Simulation summary

According to r2SCAN, Pd2Pt3Te (C2/m) has a G_Hill of 31.55 GPa, an E_VRH of 89.53 GPa, a maximum zone-centre phonon frequency ω_max of the modelled cell of 193.2 1/cm, a Hill-averaged Poisson ratio of 0.419, a longitudinal sound velocity v_l (polycrystalline) of 3.805 km s⁻¹ and a transverse elastic wave velocity in the polycrystal of 1.421 km s⁻¹. At the r2SCAN level, a neutral Ni-on-Ga antisite defect in FeCoNiGa (I-4m2) (32-atom cell) shows a DOS near E_F (about ±0.4 eV) of 0.513 states/eV per atom, an electron spin polarization in an energy window around E_F of -32.40 %, a net spin magnetization integrated over the cell of 36.81 Bohr magnetons and a largest on-site spin moment of 2.962 Bohr magnetons. At the EAM (force field) level, the (101) surface of WMo6 (I4/mmm) (9.3 Å film) shows an E_surf of 2.59 J m⁻². According to HSE06, neutral interstitial N in Sc6Ga2O (Fm-3m) (36-atom cell, from the pure elements) (remark: doubtful: it includes the strain energy of another functional's geometry) has an E_f of -5.22 eV. According to r2SCAN+rVV10, a two-dimensional crystal of Zr2SSe3 (Pmn2_1) (1 layer) has a cleavage energy E_cl of 0.28 J m⁻². According to SOGGA, a neutral O monovacancy (site 4 of 4) in Mg2CuAs2O8 (P-1) (26-atom cell) has a net spin magnetization integrated over the cell of 2 Bohr magnetons and a largest on-site spin moment of 0.598 Bohr magnetons. At the PBEsol level, Ru-site Co in Hf2RuSi2 (C2/m) (1 in 6) shows a substitution energy of 0.05 eV. At the rev-vdW-DF2 level, As-site Bi in zinc-blende AlAs (F-43m) (1 in 27) shows a substitution energy of 1.60 eV. At the HSE06+D3 level, a two-dimensional crystal of ZrICl (C2/m) (2 layers) shows a mean nearest-neighbor separation of 2.741 Å, a z_max − z_min of the atomic positions of 11.73 Å and an avg. interlayer spacing of 7.306 Å. According to r2SCAN+rVV10, Se-site Sb (site 8 of 9) in VPt4SSe9 (P3m1) (1 in 27) (remark: doubtful: it includes the strain energy of another functional's geometry) has a substitution energy of 0.50 eV. According to MACE-MPA-0 (machine-learned potential), Nb-site Zr in NbPt (P4/mmm) (1 in 16) has a substitution energy of -0.24 eV. At the PBEsol level, a neutral Sn vacancy (next to 6 S) in a sheet of Sn4TeS7 (36-atom cell) (remark: doubtful) shows an IP of 6.08 eV. According to r2SCAN, Al-site Cd in MgZrRhAl (F-43m) (1 in 8) has a substitution energy of 1.36 eV. At the vdW-DF-cx level, the (110) surface of VRuIrGa (F-43m) (8.5 Å film) shows a DOS near E_F (about ±0.2 eV) of 0.718 states/eV per atom and a largest on-site spin moment of 0.004 Bohr magnetons. At the vdW-DF2 level, F-site Br in cubic ScF3 (1 in 24) shows a substitution energy of 3.35 eV. According to HSE06, Fe-site Co (12-fold site) in epsilon-Fe5Al8 (1 in 10) has a DOS near E_F (about ±0.4 eV) of 0.281 states/eV per atom, an electron spin polarization in an energy window around E_F of -9.18 %, a net spin magnetization integrated over the cell of 19 Bohr magnetons and a largest on-site spin moment of 2.644 Bohr magnetons. According to PBEsol, a neutral Cl vacancy in a sheet of AsSeCl (36-atom cell) has a z_max − z_min of the atomic positions of 3.255 Å, an average nearest-neighbor outward relaxation at the defect site of -0.101 Å and a maximum host-atom displacement Δr_max of 0.230 Å. According to PBEsol, AcCN2F (P2_1/m) has an average electron effective mass of 0.90 m₀. At the optPBE-vdW level, Co4Pd4PtNi4 (I4/m) shows a magnetization M of 0.88 Bohr magnetons per atom. According to LDA, the (100) surface of MgZnSe2 (Pmn2_1) (8.2 Å film) has an IP of 6.18 eV. According to MACE-MPA-0 (machine-learned potential), a neutral Cu vacancy in Sr3Rh2Cu (R-3c) (24-atom cell, from the pure elements) has an E_f of 0.61 eV. Experiment gives undoped Ba3SiO (orthorhombic inverse perovskite, Pnma) a band gap of 0.62 eV (ceramic, 300 K, diffuse reflectance). At the HSE06 level, Si-site Ge in Ba3SiO (Imma) (1 in 6) shows a theoretical largest gap near E_F of 0.375 eV and a theoretical E_gap (HOMO-LUMO) of 0.375 eV. At the r2SCAN+D3(BJ)-ATM level, the (100) surface of AlBAs2 (P-4m2) (5.5 Å film) shows an E_surf of 1.12 J m⁻². At the SG4 level, the (110) surface of Ag2PbBr4 (C2/m) (4.2 Å film) (remark: doubtful: it includes the strain energy of another functional's geometry) shows an E_surf of 0.17 J m⁻².